rSCAN predicts that NbSnPb₂O₆ (P4/mmm) has an electronic DOS in a window of about ±0.2 eV centered on the Fermi energy of 0.429 states/eV per atom.

r²SCAN gives Sn₆AuPd (R-3) (in the NiAuSn₆ lattice) an electronic DOS in a window of about ±0.2 eV centered on the Fermi energy of 0.379 states/eV per atom.

r2SCAN+SOC predicts that Hg2RhAl3 (R-3m) (at 10 GPa) has an electronic DOS in a window of about ±0.2 eV centered on the Fermi energy of 0.248 states/eV per atom.

GGA-PBEsol predicts that Ni2AuZn (I4/mmm) (remark: doubtful: the average over energy may be far from the value at the Fermi level itself, and can even change the other way) has an electronic DOS in a window of about ±0.2 eV centered on the Fermi energy of 0.878 states/eV per atom.

GGA-PBEsol gives SnSi₈C (R3m) (at a pressure of 9 GPa) an electronic DOS in a window of about ±0.2 eV centered on the Fermi energy of 0.187 states/eV per atom.

BEEF-vdW predicts that Ni₄Pd₄Fe (I4/mmm) (under biaxial strain of -3% in the (110) plane) has an electronic DOS in a window of about ±0.2 eV centered on the Fermi energy of 1.034 states/eV per atom, a DOS spin polarization near E_F of -70.72 % and a largest on-site spin moment of 3.121 μB.

LDA (VWN) gives Ni₅Pd (P-62m) an electronic DOS in a window of about ±0.2 eV centered on the Fermi energy of 1.970 states/eV per atom, a DOS spin polarization near E_F of -82.98 % and a largest on-site spin moment of 0.683 μB.

In the lab, AlCo2Nb (Fm-3m) at ambient pressure shows an ordered moment of 0.67 μB (for Co). GAM gives Heusler AlCo₂Nb (at a pressure of 4 GPa) an electronic DOS in a window of about ±0.2 eV centered on the Fermi energy of 0.250 states/eV per atom, a mean Fermi speed of 3.593 10⁵ m/s, a DOS spin polarization near E_F of 94.82 % and a largest on-site spin moment of 1.136 μB.